As2 In5 P3 (Cm, #8), ε_[001] = -1.5%, uniaxial | r²SCAN | computed band gap: 0.61 eV; vs measured: As2 In5 P3 (alloy, F-43m): band gap 0.93 eV (film, 4 K, photoluminescence)
YSc2Al2N5 (R3m), -2% biaxial strain in the (0001) plane | GGA-PBEsol | cell volume per atom: 10.3 Å³ per atom
WNbS3Se (Cm) | LDA | near-Fermi-level density of states (DOS, window half-width ≈ 0.4 eV): 0.430 states/eV per atom
wurtzite gallium(III) phosphide | r²SCAN | computed band gap: 1.74 eV; vs measured: GaP (wurtzite, P63mc): band gap 2.13 eV (nanostructure, 4 K)
intermetallic FeCoCu (P3m1, #156) | WC | near-Fermi-level density of states (DOS, window half-width ≈ 0.2 eV): 1.060 states/eV per atom | ⟨v$_F$⟩: 2.711 10⁵ m/s | spin polarisation in the vicinity of the Fermi level: -29.89 % | maximum local spin moment: 1.986 μB
cadmium indium aluminum oxide Cd$_2$InAlO$_5$ (P6$_3$/mmc, #194) | MACE-MPA-0 (machine-learned potential) | enthalpy of formation: -1.81 eV/atom
intermetallic Ni$_3$Ag$_3$Sn$_2$ (Pm, #6), +1.6% [100] uniaxial strain, lateral dimensions fixed | GGA-PBEsol | mean nearest-neighbour distance: 2.593 Å | shortest Ni nearest-neighbour distance: 2.507 Å | maximum first-shell Ni–neighbour separation r$_{max}$: 3.045 Å
As1 Lu1 O6 Pb2 (P4/mmm, #123), pressure: 10 GPa | r²SCAN | ΔV/V$_0$: -5.742 %
titanium niobium molybdenum nitride Ti$_2$NbMoN$_4$ (P3m1, #156) | GGA-PBE | cell volume per atom: 10.2 Å³ per atom
ScGaN2 (P3m1) | GGA-PBE | density: 4.479 g/cm3 | mean nearest-neighbour distance: 2.007 Å | lattice parameter a: 3.391 Å | unit cell dimension c: 5.313 Å | mean bond length between the Ga site and its 4 nearest neighbours: 2.020 Å
sodium vanadium chromium oxide NaVCr$_3$O$_8$ (Cm, #8) | PBE+U | enthalpy of formation: -2.20 eV/atom
barium iron titanium oxide BaFe$_2$TiO$_6$ (R3, #146) | GGA-PBEsol (remark: doubtful) | hole effective mass (harmonic mean over directions): 1.868 m₀
Ba1 O2 S1 Sn1 (P4/mmm, #123), pressure: 2 GPa | GGA-PBEsol (remark: doubtful) | near-Fermi-level density of states (DOS, window half-width ≈ 0.2 eV): 0.091 states/eV per atom
intermetallic AgIn$_2$Sn$_2$ (Fmm2, #42) | GGA-PBEsol | near-Fermi-level density of states (DOS, window half-width ≈ 0.2 eV): 0.465 states/eV per atom
As1 Lu2 N1 (P3m1, #156) | SevenNet-l3i5 (machine-learned potential) (remark: doubtful: it relaxed to a cell whose proportions differ from the given one's by over 8%) | enthalpy of formation: -1.18 eV/atom
strontium hafnium lead oxide Sr$_2$HfPbO$_6$ (Amm2, #38) | MACE-MPA-0 (machine-learned potential) (remark: without LO-TO splitting) | highest optical phonon frequency at Γ: 699 cm⁻¹